Calculated properties

MACE-MPA-0 (machine-learned potential) predicts that BaSr2Sn3O6 [C2, monoclinic] has a volume of 19.0 Å³ per atom.

CHGNet 0.3.0+D3(BJ) (machine-learned potential) predicts that ordered In0.75Ga0.25P [R3m, rhombohedral] has a volume of 23.6 Å³ per atom.

DFT (PBE) predicts that ordered Hf0.2Ti0.8N [Immm, orthorhombic] (at 4 GPa) has a volume of 9.9 Å³ per atom.

PET-OMAD-S (machine-learned potential) gives Li2HfO3 [C2/m, monoclinic] a volume of 10.5 Å³ per atom.

PET-OMat-S (machine-learned potential) predicts that In2GaAsSb2 [Imm2, orthorhombic] (+1.2% biaxial strain in the (010) plane) has a volume of 32.5 Å³ per atom.

DFT (PBE) predicts that SrNb3S6 [R3m, rhombohedral] has a volume of 19.7 Å³ per atom.

In the lab, S (Fddd) shows a volume of 25.52 Å³/atom (diffraction). DFT (r2SCAN) predicts that S [P3_121, trigonal] (remark: doubtful: it relaxed to a cell whose proportions differ from the given one's by over 8%) has a volume of 27.1 Å³ per atom.

DFT (PBE) predicts that Hf3NbO8 [P4/mmm, tetragonal] has a volume of 10.9 Å³ per atom.

CHGNet 0.3.0 (machine-learned potential) gives Nb6AsP5 [C2, monoclinic] (+3% uniaxial strain along [100]) a volume of 16.5 Å³ per atom.

SevenNet-0 (machine-learned potential) gives ordered AlAs0.5Sb0.5 [R3m, rhombohedral] (+0.8% biaxial strain in the (10-10) plane) a volume of 26.8 Å³ per atom.

DFT-LDA predicts that ordered Sn0.5Ge0.25Si0.25 [Pmm2, orthorhombic] (-0.5% biaxial strain in the (001) plane) has a volume of 26.7 Å³ per atom.

DFT (PBEsol) predicts that Pb2C [Imm2, orthorhombic] (at 4 GPa) has a volume of 22.7 Å³ per atom.

As measured, NiMn (Pm-3m) has a volume of 13.23 Å³/atom (diffraction). DFT (PBE) gives B2 NiMn [Pm-3m, cubic] a volume of 12.4 Å³ per atom.

DFT (PBE) predicts that Li2Sr4Mn3P6 [Cmcm, orthorhombic] has a volume of 21.2 Å³ per atom.

MACE-MPA-0 (machine-learned potential) gives ordered Sn0.25Ge0.25Si0.5O2 [Pmmm, orthorhombic] a volume of 9.6 Å³ per atom.

CHGNet 0.3.0 (machine-learned potential) predicts that InY2AlN4 [P3m1] (-0.5% biaxial strain in the (0001) plane) has a volume of 15.9 Å³ per atom.

DFT (r2SCAN) gives VTaC2 [P4/mmm] a volume of 10.2 Å³ per atom.

DFT (PBE) predicts that Cs2PbGeI6 [P4/mmm] has a volume of 48.3 Å³ per atom.

MACE-MPA-0 (machine-learned potential) gives Co6ZrSiGe5 [P6mm, hexagonal] (at 2.5 GPa) a volume of 13.0 Å³ per atom.

Experimentally, BaGa2Si2O8 (C2/c) has a volume of 14.71 Å³/atom (diffraction). SevenNet-l3i5 (machine-learned potential) gives BaGa2Si2O8 [P-3, trigonal] a volume of 15.7 Å³ per atom.

In the lab, GeO2 (P42/mnm) shows a volume of 9.26 Å³/atom (diffraction). rigid-ion Morse (force field) gives rutile GeO2 a volume of 9.4 Å³ per atom.

MACE-MPA-0+D3(BJ) (machine-learned potential) predicts that TlInP2 [R3m, rhombohedral] has a volume of 26.5 Å³ per atom.

PBE+D3(BJ) predicts that NbW3S3Se5 [Cm] (-1% uniaxial strain along [001]) has a volume of 19.1 Å³ per atom.

When LaRh3B (Pm-3m) at ambient pressure is measured, the volume is 15.27 Å³/atom (diffraction). DFT (PBEsol) gives LaRh3B [Pm-3m, cubic] (at 4 GPa) a volume of 14.8 Å³ per atom.

DFT (r2SCAN) predicts that ZrSn2PtTe8 [C2/m] has a volume of 32.6 Å³ per atom.

Experimentally, Sn (I41/amd) has a volume of 27.06 Å³/atom (298 K, diffraction). DFT (PBEsol) predicts that Sn [Ia-3] has a volume of 31.4 Å³ per atom.

PET-OMat-S (machine-learned potential) gives TaNb2VN4 [R3m, rhombohedral] (at 3 GPa) a volume of 10.4 Å³ per atom.

PET-OMat-S (machine-learned potential) gives CoPd [R-3m, rhombohedral] a volume of 13.4 Å³ per atom.

DFT (PBEsol) predicts that Rb2Pd3Se4 [Fddd, orthorhombic] (-1% uniaxial strain along [010]) has a volume of 26.3 Å³ per atom.

DFT (r2SCAN) predicts that Zr3SiO8 [Amm2] has a volume of 10.9 Å³ per atom.

SevenNet-0 (machine-learned potential) gives Hf2ZrMoO8 [Amm2, orthorhombic] a volume of 11.2 Å³ per atom.

DFT (r2SCAN) gives CdGeTi2O6 [R3] a volume of 12.2 Å³ per atom.